DFT results

compound	symmetry	system	theory	remark	result	lab value
Sr$_2$Cd$_2$In$_6$O$_{12}$Te	Fmm2	-	GGA-PBEsol	-	atomic volume 21.4 Å3/atom	-
1T-CrTe$_2$	P$\bar{3}$m1	-	r2SCAN+rVV10	-	frequency of the lowest Γ-point optical mode (negative values denote imaginary frequencies) 103.2 cm^-1	-
Nb$_3$Mo$_3$AlSn	R3	-	PET-OMAD-S (machine-learned potential)	-	atomic volume 16.6 Å3/atom	-
InAsO4	I41/a	-	HSE	without LO-TO splitting	highest optical phonon frequency at Γ 834 cm^-1	-
SrAgIn$_2$Ge	I4mm	-	SevenNet-l3i5 (machine-learned potential)	-	G$_{Hill}$ 9.36 GPa; VRH-averaged elastic modulus E 26.24 GPa; elastic stiffness coefficient c$_{11}$ 54.12 GPa; elastic stiffness coefficient c$_{12}$ 36.35 GPa; elastic stiffness coefficient c$_{13}$ 38.64 GPa; elastic stiffness coefficient c$_{33}$ 70.17 GPa	-
AuSr2N	R3m, #160	-	GGA-PBEsol	doubtful	hole effective mass (harmonic mean over directions) 2.408 m_0	-
Si	P21/m	-	GGA-PBEsol	without LO-TO splitting	highest optical phonon frequency at Γ 540 cm^-1	Si (diamond, Fd-3m): highest zone-centre phonon 520.2 cm⁻¹ (single crystal, 298 K, Raman scattering)
BaRhSi$_2$	R$\bar{3}$m	-	SCAN	-	density of electronic states g(E) within roughly 0.2 eV on either side of the Fermi level 0.652 states/eV per atom; average Fermi velocity 4.107 10⁵ m/s	-
Co$_2$AuSi$_2$	P4/mbm	-	MACE-MPA-0 (machine-learned potential)	-	ΔH$_f$ -0.26 eV atom⁻¹	-
LaFeMoC$_2$	I$\bar{4}$m2	-	HSEsol	-	density of electronic states g(E) within roughly 0.4 eV on either side of the Fermi level 0.352 states/eV per atom; E$_{mix}$ (ref. LaFe$_2$C$_2$ and LaMo$_2$C$_2$, both I4/mmm) 63.46 meV per atom	-
LiTaO$_3$	Cmmm	-	HSE	-	theoretical minimum direct band gap 4.431 eV	LiTaO3 (R3c): smallest direct gap 4.9 eV (298 K)
Ag$_5$Sn	R32	on the lattice of Pd5Sn	r²SCAN	-	ρλ along the c-axis 14.62 10⁻¹⁶ Ω m²	-
Rb3K3Te2SSe3	R3	-	HSE	-	theoretical density 3.120 g cm⁻³; mean nearest-neighbour distance 2.922 angstrom; a-axis lattice constant 9.366 angstrom; cell parameter along the c axis 18.87 angstrom; average nearest-neighbor distance for tellurium atoms 2.593 angstrom; average nearest-neighbor distance for sulfur atoms 2.285 angstrom	-
CsMgCuSe2	Cmme	-	GGA-PBEsol	-	ΔH$_f$ -0.92 eV atom⁻¹	-
Mn$_2$CoZn	P4mm	-	PBEsol+SOC	-	density of electronic states g(E) within roughly 0.2 eV on either side of the Fermi level 1.087 states/eV per atom; maximum spin magnetic moment on a single atom 3.284 μ_B; maximum absolute site-resolved orbital moment m$_{orb}$ 0.040 μ_B	-
MoNi$_3$	P6$_3$/mmc	-	OFR2	-	atomic volume 11.5 Å3/atom	MoNi3 (Pmmn): volume 11.90 Å³/atom (diffraction)
IrCuZnGa	I$\bar{4}$m2	-	r²SCAN	-	density of electronic states g(E) within roughly 0.2 eV on either side of the Fermi level 0.292 states/eV per atom; average Fermi velocity 7.631 10⁵ m/s	-
TiLi$_2$	P6/mmm	-	GGA-PBEsol	-	frequency of the lowest Γ-point optical mode (negative values denote imaginary frequencies) 105.2 cm^-1	-
ordered AlAs$_{0.5}$Sb$_{0.5}$	P$\bar{4}$m2	-	GGA-PBEsol	-	hole effective mass (harmonic mean over directions) 0.188 m_0; G$_{Hill}$ 33.17 GPa; VRH-averaged elastic modulus E 84.37 GPa; elastic stiffness coefficient c$_{11}$ 112.5 GPa; elastic stiffness coefficient c$_{12}$ 26.24 GPa	-
BeZnSi2P4	I-4	-	LC-ωPBE	-	atomic volume 17.3 Å3/atom	-
corundum-type Ti$_2$O$_3$	-	-	r2SCAN+D3(BJ)-ATM	-	atomic volume 10.2 Å3/atom	volume 10.44 Å³/atom (diffraction)
ScRuCo$_2$C	P4/mmm	-	GGA-PBEsol	-	net magnetization 0.19 μ_B/atom	-
VTe2	P-3m1	-	PBEsol+DMFT	-	maximum long-time d-shell magnetic moment in the paramagnetic phase 1.224 μ_B; largest instantaneous d-shell magnetic moment 2.204 μ_B; effective mass enhancement 2.234	-
Li$_2$PtO$_3$	C2/m	+1.5% uniaxial strain along [100]	PET-OMAD-S (machine-learned potential)	-	E$_{strain}$ 0.895 meV per atom; longitudinal stress in uniaxial tension (+) or compression (−) 2.119 GPa	-